Calculations on Sc4PSb3 [Cmmm, no. 65] with LDA+U yield an electronic density of states near the Fermi level (within about 0.2 eV) of 0.205 states/eV per atom.

With PBEsol, we obtain for Cu4BP [P4/mmm, no. 123] a ρ(300 K) of 8.0 micro-ohm cm.

With PBEsol, we obtain for Ba2AuO2Br [R-3m, no. 166] a formation energy from the elements of -2.09 eV per atom.

With LDA, we obtain for W2Pt3 [I4/mmm] an electronic density of states near the Fermi level (within about 0.2 eV) of 0.750 states/eV per atom.

Calculations on Ba2CdIn2O6 [C2/m, no. 12] with MACE-MPA-0 (machine-learned potential) (remark: without LO-TO splitting) yield a highest-frequency Γ mode without LO–TO splitting of 607 cm-1.

With r²SCAN+D3(BJ), we obtain for Rb2PdF6 [P-3m1, no. 164] a volume of 15.7 Å³/atom. As measured, Rb2PdF6 (Fm-3m) has a volume of 17.48 Å³/atom (diffraction).

With r2SCAN, we obtain for BaSrPdGa [R3m] a formation energy from the elements of -0.56 eV per atom.

With HSE06, we obtain for LiFeBr4 [I-4, no. 82] a volume of 35.0 Å³/atom.

Calculations on strontium metavanadate [C2/m, no. 12] (under biaxial strain of +1.6% in the (010) plane) with PBEsol yield a strain-induced change in total energy of 2.060 meV/atom and a mean in-plane normal stress in the tension-positive convention of 1.435 GPa.

With r²SCAN+rVV10, we obtain for germanium diselenide [Pa-3, no. 205] (remark: doubtful) an electronic density of states near the Fermi level (within about 0.4 eV) of 0.331 states/eV per atom.

Calculations on Zn4SSe2Te [R3m] with r2SCAN yield a volume of 23.3 Å³/atom.

With HSE06, we obtain for hcp silver (under biaxial strain of -1% in the (11-20) plane) a volume of 17.7 Å³/atom. Experiment gives unstrained Ag (P63/mmc) a volume of 17.81 Å³/atom (diffraction).

Calculations on InGaSbAs [P4/nmm, no. 129] with HSE06 yield a calculated E_gap of 0.00 eV.

With GLLB-SC, we obtain for Mg2SSe [R-3m] (+1% biaxial strain in the (0001) plane, other dimensions held) a calculated lowest direct bandgap of 4.854 eV.

With PET-OMat-S (machine-learned potential), we obtain for Ti4Pt4Pb3Si [Pmm2] a K0 of 135 GPa.

With HSE06, we obtain for Ni2CuAl [Pmmm] a min. optical phonon freq. at Γ (imag. as negative) of 176.9 cm-1.

Calculations on Sc2SiSe [P4/mmm, no. 123] with HSE06 yield a calculated E_gap of 0.00 eV.

With PBEsol, we obtain for Hg2Cd3S5 [R3m] a min. optical phonon freq. at Γ (imag. as negative) of 20.91 cm-1.

With r2SCAN, we obtain for SrIn5 [P6/mmm] a ρλ figure of merit for c-axis transport of 20.14 10⁻¹⁶ Ω m².

With rigid-ion Morse (force field), we obtain for zinc metastannate [Amm2, no. 38] a min. optical phonon freq. at Γ (imag. as negative) of -56.91 cm-1.

With HSE06, we obtain for Zr2InN MAX phase (under biaxial strain of +1.5% in the (0001) plane) (remark: without LO-TO splitting) a highest-frequency Γ mode without LO–TO splitting of 507 cm-1.

With LAK, we obtain for CaRhO6Cl [P312, no. 149] a mh* (harmonic average over directions) of 2.732 m_e.

Calculations on RbLiSeO4 [F-43m, no. 216] (at the lattice parameters of CsLiSeO4) with HSE06 yield a ⟨dNN⟩ of 1.927 Å and an avg. NN distance at the Rb site (16 neighbors) of 3.444 Å.

Calculations on Ag2Ga2S3Te [P3m1] with rVV10 yield an electronic density of states near the Fermi level (within about 0.2 eV) of 0.350 states/eV per atom.